How well do first-principles methods describe EuSe2 (I4/mcm)?

Net moment
- calculated, BLYP: 2.323 μB/atom
- calculated, r2SCAN+D4: 2.333 μB/atom
- calculated, RPBE: 2.33 μB/atom
- calculated, hybrid DFT (HSE06): 2.333 μB/atom
- calculated, revPBE: 2.327 μB/atom
- calculated, B3LYP: 2.333 μB/atom
- calculated, r2SCAN+rVV10: 2.333 μB/atom
- calculated, BEEF-vdW: 2.333 μB/atom
- calculated, r2SCAN+D3: 2.333 μB/atom
- calculated, vdW-DF2: 2.317 μB/atom
- calculated, LAK: 2.333 μB/atom
- calculated, HSE06+D3: 2.333 μB/atom
- calculated, DFT (r2SCAN): 2.333 μB/atom
- calculated, DFT (PBE): 2.32 μB/atom
- measured: 2.333 μB (saturation moment per atom, tetragonal, single crystal, in a saturating field, 2 K, isothermal magnetisation)

Lattice constant c
- calculated, hybrid DFT (HSE06): 7.902 Å
- calculated, DFT (PBE): 7.697 Å
- calculated, r2SCANh: 7.795 Å
- calculated, vdW-DF2: 7.921 Å
- calculated, vdW-DF3-opt2: 7.556 Å
- calculated, PBE0: 7.894 Å
- calculated, vdW-DF-cx: 7.514 Å
- calculated, r2SCAN+D3: 7.623 Å
- calculated, DFT (r2SCAN): 7.67 Å
- calculated, LAK: 7.836 Å
- calculated, B3LYP: 8.047 Å
- calculated, HSEsol: 7.756 Å
- calculated, DFT-LDA: 7.392 Å
- calculated, DFT (PBEsol): 7.497 Å
- measured: 7.859 Å (tetragonal, single crystal, 273 K, single-crystal X-ray diffraction)

Lattice constant a
- calculated, BLYP: 6.531 Å
- calculated, DFT-LDA: 6.177 Å
- calculated, B3LYP: 6.528 Å
- calculated, PBE0: 6.406 Å
- calculated, BEEF-vdW: 6.467 Å
- calculated, r2SCAN+rVV10: 6.342 Å
- calculated, HSEsol: 6.317 Å
- calculated, DFT (r2SCAN): 6.372 Å
- calculated, DFT (PBEsol): 6.242 Å
- calculated, DFT (PBE): 6.372 Å
- calculated, HSE06+D3: 6.288 Å
- calculated, hybrid DFT (HSE06): 6.403 Å
- calculated, optB88-vdW: 6.375 Å
- calculated, r2SCAN+D4: 6.353 Å
- measured: 6.396 Å (tetragonal, single crystal, 273 K, single-crystal X-ray diffraction)